Ce₃GaN (Pm-3m); r²SCAN; density 7.21 g/cm³; energy above competing phases -2 meV/atom; cohesive energy 4.86 eV/atom; states at Fermi level 1.18 per eV per atom
Ti₃VMo (0 1 0) (P2₁/m); r²SCAN; surface energy 2.2 J/m2
Mg₂Hg₃S₅ (I-4m2); r2SCAN+rVV10; magnetic moment 0.0 μB/atom
SnSi₁₅F₆₄ (P-43m); HSE; theoretical band gap 7.8 eV
Hg7Cd24RuTe32 (P-42m); r2SCAN+rVV10; largest atomic moment 1.30 μB; magnetisation 0.01 T
SmPt₄Al₆ (11-21) (P-6m2); r²SCAN; surface energy 1.6 J/m2
NiAs-type TiAs (10-11) (P6₃/mmc); r²SCAN; surface energy 1.5 J/m2
CaYCuSe₃ (Cmcm); r²SCAN; formation energy -1.7 eV/atom
ZnAlSbTe (Pmm2); r2SCAN+rVV10; volume 29 Å³/atom
Bi₃SbO₇ (P-1); HSE06+D3; theoretical band gap 3.6 eV [experimental value: band gap = 2.71 eV (powder, UV-vis diffuse reflectance)]
cubic BaSnO₃; a search for surface states (r2SCAN); theoretical reach of empty surface states into the gap 0.74 eV; theoretical reach of filled surface states into the gap 0.33 eV; theoretical part of the gap that surface states fill 1.07 eV
ZnSb2O4 (P42/mbc); HSE; theoretical least direct gap 3.66 eV
TmFe₆Sn₆ (0001) (P6/mmm); r²SCAN; surface energy 1.0 J/m2
NaSr₂IO₆ (1 1 1) (P2₁/c); band alignment in G0W0 (on r2SCAN's bands) (remark: a learned potential puts a cut that couldn't be used 0.13 J/m² lower); ionisation energy by G0W0 at the most stable face 8.29 eV; electron affinity by G0W0 at the most stable face 2.51 eV
Sr₃Ac₂Sn₄ (P2₁/c); r2SCAN+rVV10; shear modulus 28 GPa; Young's modulus 68 GPa
Sr7Cu8RhO16 (I4/mmm); r2SCAN+U; bulk modulus 127 GPa
double perovskite Ba₂MnWO₆, start: HSE06; spin-polarised G₀W₀@HSE06 (with r2SCAN+U's spin-orbit coupling added); band gap by G0W0 from HSE06 with spin-orbit coupling 3.91 eV; splitting of the conduction edge between the spins by G0W0 from HSE06 with spin-orbit coupling 0.00 eV; margin from the conduction edge up to the lowest empty d level by G0W0 from HSE06 with spin-orbit coupling 0.00 eV
Tb2SeS (R-3m); r²SCAN; volume 23 Å³/atom
MnAu₃(IO₃)₆ (P-1); r²SCAN (remark: the magnetic order is undecided); magnetic moment 0.1 μB/atom
Ag₅SiO₄ (Pnnm); the study of doping limits (r2SCAN, against HSE06's band edges); n-type doping limit below the conduction-band bottom 0.09 eV
Ca₃Bi₂Ge₃O₁₂ (P2₁/m); HSE; volume 15 Å³/atom
Ca2InAsN4 (Pmn21); HSE; formation energy -0.4 eV/atom
PdAg₂S (Cmcm); r²SCAN; volume 17 Å³/atom
YNi₃ (R-3m); r²SCAN; formation energy -0.3 eV/atom